Simulation summary

crystal, symmetry, system, functional, calculated VBM–CBM gap [eV], experiment
omega-Nb, P6/mmm, -1.5% uniaxial strain along [1-100], DFT-HSE06, 0.00, "unstrained Nb (Im-3m): band gap 0 eV (a metal, no gap)"
cubic Th3P4-type Ti3N4, -, -, evGW0@r2SCAN, 0.88, Ti3N4 (phase not stated): optical gap 0.93 eV
V2TeSe3, No. 164, -, HSE06+D3(BJ), 0.00, -
Au2Ag2Al, No. 139, with the lattice vectors of Pd2Ag2Al, DFT-HSE06, 0.00, -
Ag2CdGeS3Se, No. 8, -, revTPSS, 0.52, -
BaZnBiBr, No. 166, -, DFT-HSE06, 0.00, -
Cd3Pt4Al, No. 139, -, DFT-HSE06, 0.00, -
WGeSi, F222, -, DFT-HSE06, 0.00, -
NiLi, No. 221, -, BEEF-vdW, 0.00, -
MgAg2GeSe4, No. 82, -, vdW-DF3-opt1, 0.42, -
In2PAs, No. 156, -, DFT-r2SCAN, 0.53, -
GaAl3N4, No. 215, ε_biax = -0.75% in the (001) plane, GW (G₀W₀@r2SCAN), 5.00, "Al0.75Ga0.25N (alloy, wurtzite, P63mc): band gap 5.25 eV (film, 300 K, deep-UV photoluminescence)"
Pb5Se4Te, R-3m, +2% biaxial strain in the (0001) plane, DFT (LDA), 0.00, -
Cs2Mg2SbBi, No. 99, -, vdW-DF, 0.73, -
CsBaIrH6, No. 216, -, DD-r2SCANH, 5.45, -
CsPbBr3, No. 63, "+3.6% (010) biaxial strain, out-of-plane dimension fixed", DFT-HSE06, 3.50, -